Task: estimate the GGA-PBEsol result for GeSiCSn (Pmn21) (+2% uniaxial strain along [001]).
Answer: longest distance from C to its first shell of neighbours 1.882 Å and mean transverse strain -0.576 %

Q: What does PET-OMAD-S (machine-learned potential) give for B3 Ni4 (C2/c, No. 15)?
A: The volume is 8.3 Å³/atom.
In the lab, it shows a volume of 8.52 Å³/atom (diffraction).